In the lab, unstrained V5Ge3 (P63/mcm) shows a volume of 14.23 Å³/atom (diffraction). According to DFT (r2SCAN), V5Ge3 [P63/mcm] ([1-100] axis strained uniaxially by +1%) (remark: doubtful) has a mean atomic volume of 14.2 Å3/atom.
At the DFT (PBEsol) level, ZnRh2Ba2 [R-3m] (biaxially strained by +1.6% in the (10-10) plane, cell otherwise fixed) (remark: doubtful) shows a mean NN distance of 2.695 Å and a largest Rh–ligand distance in the first coordination shell of 2.862 Å.
At the HSE06+D3 level, CSe2 [P42/mnm] shows a mean atomic volume of 35.7 Å3/atom.
At the rSCAN level, Mo2ZnMgO8 [P2] shows a formation energy from the elements of -2.30 eV atom⁻¹.
Experiment gives unstrained SiO2 (quartz, P3121) a refractive index of 1.553 (at 589.3 nm, 293 K). At the hybrid DFT (HSE06) level, alpha-quartz SiO2 [P3221] (+1.2% shear strain between [11-20] and [0001]) shows a strong-absorption onset (α = 10 μm⁻¹) of 9.630 eV, a spectral reflectance at 589 nm of 3.709 %, a refractive index at 589 nm of 1.477, a k (589 nm) of 0.000, a refractive index at 193 nm of 1.562 and a k (193 nm) of 0.000.
At the WC level, VAu6Zn [P4/mmm] (remark: doubtful: it includes the strain energy of another functional's geometry) shows a formation energy from the elements of -0.04 eV atom⁻¹.
According to DFT (PBEsol), HfBi2BaO6 [R3] has a mean atomic volume of 16.0 Å3/atom.
At the MS2 level, Ni2Ag3F7 [I4/mmm] (external pressure of 16 GPa) shows a max. atomic spin moment m_s of 1.779 μB.
At the WC level, BiCuAu2 [Fm-3m] shows a density of states N(E) averaged over approximately E_F ± 0.2 eV of 0.490 states/eV per atom and a Fermi velocity averaged over the Fermi surface of 8.093 10⁵ m/s.
At the HSEsol level, GaMnSi [Pnma] (remark: doubtful) shows a directionally averaged hole effective mass (harmonic mean) of 1.095 m0.
At the hybrid DFT (HSE06) level, Li3YAs2 [P-3m1] shows an elastic modulus C13 of 21.51 GPa, an elastic modulus C33 of 126.4 GPa, an elastic modulus C44 of 49.93 GPa, a Poisson's ratio (Voigt–Reuss–Hill average) of 0.171, an isotropic aggregate V_P of 5.494 km/s and an isotropic aggregate V_S of 3.460 km/s.
According to HISS, gamma-MoC [P-6m2] has a mean atomic volume of 10.0 Å3/atom.
According to r²SCAN+rVV10, AgTa2 [Fmmm] has a mean atomic volume of 17.6 Å3/atom.
At the HSE06+D3 level, TiZrS4 [P2/m] (+1.5% isotropic strain within the (100) plane) shows a theoretical band gap E_g of 1.23 eV.
According to DFT (PBEsol), Mg4SSe2Te [I-42m] has a compression modulus of 47 GPa.
Experimentally, CH3GeNO (Pnma) has a = 8.01, b = 6.67, c = 6.97 Å (single crystal, 178 K, single-crystal X-ray diffraction, on the paper's own axes). According to HSE06+D3, CH3GeNO [Pnma] (external pressure of 6 GPa) has a cell parameter a of 7.407 Å, a unit-cell parameter b of 5.781 Å, a c-axis lattice parameter of 6.429 Å, a theoretical density of 2.839 g/cm³, a mean NN distance of 1.365 Å and a shortest Ge–neighbor distance in the first coordination shell of 1.499 Å.